DFT results

Crystal & Space group & System & measured & Theory & Remark & Highest zone-center phonon [cm⁻¹] \\
\hline
tetragonal ordered Sn₀.₂Si₀.₈C & I4̄, no. 82 & - & - & MACE-MPA-0 (machine-learned potential) & without LO-TO splitting & 776 \\
tetragonal HgZn₄As₃ & P4/mmm, no. 123 & - & - & optB88-vdW & without LO-TO splitting & 207 \\
full-Heusler Li₂NaSb & Fm3̄m, no. 225 & - & - & SCAN & doubtful; without LO-TO splitting & 307 \\
monoclinic SnTiReTe₆ & Cm, no. 8 & - & - & PET-OMat-S (machine-learned potential) & without LO-TO splitting & 274 \\
tetragonal ordered Mg₀.₄Zn₀.₆O & I4̄m2, no. 119 & - & - & SevenNet-0 (machine-learned potential) & without LO-TO splitting & 594 \\
rhombohedral ordered Si₀.₅Ge₀.₅ & R3̄m, no. 166 & -2% equibiaxial strain in (0001) & Si0.5Ge0.5 (diamond-type random alloy, Fd-3m): highest zone-centre phonon = 490 cm⁻¹ (film, 300 K, Raman scattering) & GFN1-xTB (tight binding) & without LO-TO splitting & 467 \\
monoclinic PdNi₃SiGe₃ & Pm, no. 6 & - & - & MACE-MPA-0 (machine-learned potential) & without LO-TO splitting & 327 \\
Mg3ZnO4 & Cmmm & - & - & MACE-MPA-0 (machine-learned potential) & without LO-TO splitting & 534 \\
tetragonal Zr₂GaBiTe₂ & P4̄m2, no. 115 & - & - & MACE-MPA-0 (machine-learned potential) & without LO-TO splitting & 174 \\
cubic NaCaIn₃P₄ & P4̄3m, no. 215 & - & - & PBE+D4 & doubtful; without LO-TO splitting & 374 \\
tetragonal bismuthyl iodide & P4/nmm, no. 129 & +1.6% equibiaxial strain in (001) & - & PBE+D3(BJ) & without LO-TO splitting & 414 \\
hexagonal LiPbSi & P6₃/mmc, no. 194 & - & - & r2SCAN & without LO-TO splitting & 307 \\